First-principles data

formula & space group & system & method & computed direct band gap [eV] & lab value \\
\hline
Al$_{2}$In$_{2}$PAs$_{3}$ & Cm, no. 8 & - & PBE0@PBE & 2.242 & - \\
2H-WSSe & P6$_{3}$mc, no. 186 & two-dimensional structure, thickness of 2 layers & LDA (VWN) & 1.220 & WSSe (alloy, P63/mmc): optical gap = 1.77 eV (1 layer, micro-photoluminescence peak) \\